Calculated properties

According to HSE06+D3(BJ), BiSbSeTe₂ (P2/m) (-1.5% uniaxial strain parallel to [010]) has a calculated energy band gap of 0.21 eV.
According to mBEEF, CdGa₂O₄ (cadmium gallium oxide) (P4̄2m) (-1.2% biaxial strain parallel to (001)) has a V/N of 14.2 A^3/atom.
According to r2SCAN, LaYInZn (F-43m) has a mass per unit volume of 6.272 g/cm3, a ⟨d_NN⟩ of 3.274 Å, an a-axis length of 7.560 Å and an average distance from the In site to its 8 nearest neighbors of 3.274 Å.
According to r2SCAN, FeLuSr₂O₆ (Fm3̄m) (remark: not the ground state) has a net magnetization of 0.30 μB per atom.
At the HISS level, NiAs-type CuSn (P6₃/mmc) shows a lowest ω_opt(Γ) (< 0 if imaginary) of 97.00 cm-1.
According to vdW-DF3-opt1, TaPbO₃ (Pm3̄m) (remark: without LO-TO splitting) has a highest Γ-point phonon frequency of 551 cm-1.
According to rev-vdW-DF2, PtSe2 (R-3m) (at 1 GPa) (remark: doubtful: the gap is so narrow that the bands may be crossed or inverted) has a calculated minimum direct energy gap of 0.573 eV.
Experiment gives BAs (zinc blende, F-43m) at ambient pressure a bulk modulus of 148 GPa. At the AFQMC level, cubic boron monoarsenide (F4̄3m) (at 12 gigapascals) shows a K_0 of 191 GPa.
At the G0W0+BSE level, NbLa₂AsO₈ (I4̄m2) (ε_biax = +2% in the (100) plane, all other strains zero) (remark: doubtful) shows a binding energy E_b of the lowest-energy direct exciton of 1.069 eV, an optical gap (lowest bright exciton) of 6.166 eV and a refractive index at λ = 589 nm from the Bethe–Salpeter equation of 1.883.
At the LDA level, B₃AlP₂As₂ (R3m) (remark: doubtful: it includes the strain energy of another functional's geometry) shows a formation energy per atom of -0.07 eV per atom.
At the r2SCAN level, ZnMnHg₂S₂Se₂ (P1) (+1.5% biaxial strain parallel to (001)) shows a longest Zn bond length in the first coordination shell of 2.494 Å and a (001) out-of-plane strain of -1.234 %.
At the BEEF-vdW level, Mn₂NbTa (P4/mmm) shows an elastic stiffness constant C13 of 120.0 GPa, an elastic stiffness constant C33 of 446.1 GPa, an elastic stiffness constant C44 of 79.89 GPa, a VRH Poisson's ratio of 0.298, a polycrystalline P-wave velocity of 5.799 km s⁻¹ and a v_t (polycrystal) of 3.108 km s⁻¹.
According to PET-OMAD-S (machine-learned potential), SnRhTiLi (F4̄3m) has a lowest ω_opt(Γ) (< 0 if imaginary) of 180.0 cm-1, an average κ_L at 300 K of 8.903 W/(m K) and an isotropic average of the lattice thermal conductivity tensor at 300 K in the absence of isotopic disorder of 9.108 W/(m K).
According to vdW-DF-cx, GaZnMn₂Ge₂ (Cmcm) has an electronic density of states near the Fermi level (within about 0.4 eV) of 0.415 states/eV per atom, a spin polarisation of the electronic states near the Fermi level of -20.46 % and a largest single-site spin moment (m_max) of 2.059 μB.
According to HSE06, CaZnBiH (P3m1) has a calculated energy band gap of 1.12 eV.
At the HSE06 level, YFe2Ge2 (I4/mmm) (remark: doubtful: it relaxed to a cell whose proportions differ from the given one's by over 8%) shows a net magnetization of 1.14 μB per atom.
According to HSE06, Hg₂Mg₂Se₃Te (R3m) has a calculated energy band gap of 0.83 eV.
According to mBEEF, YScAl2N4 (P2/m) (+1.2% biaxial strain in the (001) plane) has a V/N of 10.8 A^3/atom.
At the LDA level, Mn₄PtCo₃ (Im3̄m) shows a V/N of 11.7 A^3/atom.
According to r²SCAN+D3(BJ), ScRhBr₆ (C2) has a V/N of 28.0 A^3/atom.
At the r2SCAN level, ZrGe₄SiN₈ (R3m) shows a V/N of 10.4 A^3/atom.
According to HSE06, AlBP₂ (P4̄m2) (+0.5% biaxial strain parallel to (001)) has a calculated energy band gap of 1.48 eV.
According to AM05, PtMo₂Nb (P4/mmm) has an electronic density of states near the Fermi level (within about 0.2 eV) of 1.020 states/eV per atom and a ⟨v_F⟩ of 4.951 10⁵ m/s.
At the r2SCAN level, Ca2Mg3InZn6 (I4mm) shows a mass per unit volume of 4.609 g/cm3, a ⟨d_NN⟩ of 2.886 Å, an a-axis length of 4.848 Å, a c of 20.24 Å, a mean nearest-neighbour (NN) distance of magnesium for a coordination number of 14 of 3.084 Å and a mean nearest-neighbour (NN) distance of indium for a coordination number of 14 of 3.107 Å.